Simulation summary

Si: silicon with 1 As and 1 B added, and 3 Si removed, structure 57ee57
functional: r2SCAN
E_rel (start = 0): -0.52 eV

CeNiSn intermetallic (Pnma, No. 62)
functional: the Hubbard-I limit (on PBEsol, with multiplets scaled to measurement)
valence of the f ion in the Hubbard-I limit: 3
VB → f electron transfer energy in the Hubbard-I limit: 3.8 eV

CsTmS2 (P63/mmc)
functional: r2SCAN+rVV10
crystallographic density D_x: 5.50 g/cm^3
formation energy ΔE_cp relative to the most competing phases: -97 meV/atom

ZnTe–CdTe alloy (10% CdTe) doped with P to 10^19.6 cm⁻³, grown at 1000 °C, anion share 0.33 and a hydrogen partial pressure of 10^0 bar, with a post-growth anneal at 400 °C
functional: VASP (PBEsol with hybrid band edges)
log10 p (cm^-3): 19.56
compensating charge density (log10 of the value in cm⁻³): 18.52
log₁₀(solubility/cm⁻³): 19.24
solute supersaturation Δμ: 0.182 eV

AuMoS₂ (gold molybdenum sulfide) (P6̄m2, No. 187)
functional: PBE
crystallographic density D_x: 8.40 g/cm^3
energy of cohesion: 4.35 eV atom⁻¹
density of states at the Fermi energy: 0.34 per eV per atom

Ta₃Ni₄Sn₄ intermetallic (I4̄2m, No. 121)
functional: r2SCAN
cell volume per atom: 19 Å³/atom

ordoñezite (ZnSb₂O₆)
functional: r2SCAN+rVV10
magnetization M: 0.0 μB per atom

GaSb: GaSb with 2 Si added, and 1 Ga and 2 Sb removed, in charge state −2, structure 1a296e
functional: our DFT code (PBEsol)
E_rel (start = 0): -0.85 eV

Ca₃AlN₃ (calcium aluminum nitride) (P6₃/m, No. 176)
functional: r2SCAN
crystallographic density D_x: 2.81 g/cm^3
energy of cohesion: 4.60 eV atom⁻¹
measured: Ca3AlN3 (monoclinic, P21/c): density 2.993 g/cm³ (single crystal, calculated from X-ray cell)

CuFe₂S₆ (copper iron sulfide) (P2₁2₁2, No. 18), (001) facet, no spin
functional: r2SCAN+rVV10
vacuum work function: 5.3 eV

Si with 2×10¹³ cm⁻³ Al at +0.315% strain
functional: VASP (PBEsol)
remark: the next with an even envelope
energy splitting to the next level: 21.1 meV

TlOF (Pbcm, No. 57)
functional: r2SCAN+rVV10
calculated bandgap: 0.0 eV

TlV₆S₈ (thallium vanadium sulfide) (P3̄, No. 147)
functional: r2SCAN
cell volume per atom: 18 Å³/atom

LuNbN₂ (lutetium niobium nitride) (P6₃/mmc, No. 194)
functional: PBE
formation energy: -1.5 eV atom⁻¹

TlAlS₂ (thallium aluminum sulfide) (I4/mcm, No. 140)
functional: r2SCAN
formation energy: -1.0 eV atom⁻¹

Cd₃I₂ (cadmium iodide) (P3̄m1, No. 164)
functional: HSE06
calculated minimum vertical gap between the valence and conduction bands: 1.27 eV

CoRhO₂(OH)₂ (Cm, No. 8), no spin
functional: r2SCAN+rVV10
crystallographic density D_x: 5.64 g/cm^3
energy of cohesion: 4.49 eV atom⁻¹

CsSn₂Br₄Cl (I4/mcm, No. 140)
functional: HSE06
calculated minimum vertical gap between the valence and conduction bands: 3.61 eV

Sr₃H₂(BH₄)₂F₂ (C2/m, No. 12)
functional: PBEsol ΔSCF
Stokes shift of the Ce³⁺ emission: 0.42 eV

CuAlO2, doped with 10^20.66 cm⁻³ Mg, grown at 1100 °C with anion share 0.6 and copper share 1 and 10^−4 bar of hydrogen, annealed at 775 °C
functional: our DFT code (r2SCAN)
remark: hydrogen from H2 or its compound with the anion, whichever gives it the lower chemical potential
log10 p (cm^-3): 19.44
acceptor level measured from the valence-band edge: 0.541 eV
compensating charge density (log10 of the value in cm⁻³): 13.76
solute supersaturation Δμ: -0.696 eV

alpha-Zn₃P₂
functional: HSE06
calculated bandgap: 1.2 eV
measured: band gap 1.5 eV (tetragonal, direct)

PdPtCu intermetallic (I4mm, No. 107)
functional: r2SCAN
crystallographic density D_x: 14.50 g/cm^3
formation energy ΔE_cp relative to the most competing phases: 23 meV/atom
energy of cohesion: 4.66 eV atom⁻¹
density of states at the Fermi energy: 1.15 per eV per atom

CH3|Ge3|H with 11×10¹² holes per cm²
functional: our DFT code (LDA, rigid bands)
energy-gap Stark shift: -9 meV
gate bias (V_G): -0.140 V
gate-stack CET: 1.70 nm

AcRuGa2 (P21/m)
functional: r2SCAN
cell volume per atom: 22 Å³/atom